Formula; Symmetry; expt.; Functional; Result
BiSbSe3; Pmn21, no. 31; -; PET-OMat-S+D3(BJ) (machine-learned potential); "G_VRH 15.83 GPa; polycrystalline Young's modulus (Hill) 40.90 GPa; Hill-averaged Poisson ratio 0.292"
AlNb2C; Cm, no. 8; "AlNb2C (211 MAX phase, P63/mmc): longitudinal speed of sound = 7165 m/s, Debye temperature = 540 K (calorimetric); AlNb2C (P63/mmc): shear modulus = 117 GPa (polycrystal, ultrasonic speeds of sound), Young's modulus = 286 GPa, Poisson's ratio = 0.21 (polycrystal, ultrasonic speeds of sound), transverse speed of sound = 4.306 km/s (polycrystal, ultrasonic speeds of sound)"; r2SCAN meta-GGA; "G_VRH 116.7 GPa; polycrystalline Young's modulus (Hill) 289.4 GPa; Hill-averaged Poisson ratio 0.239; vL (polycrystal) 7.289 km/s; vt (polycrystal) 4.267 km/s; Debye temperature (elastic) 576.9 K"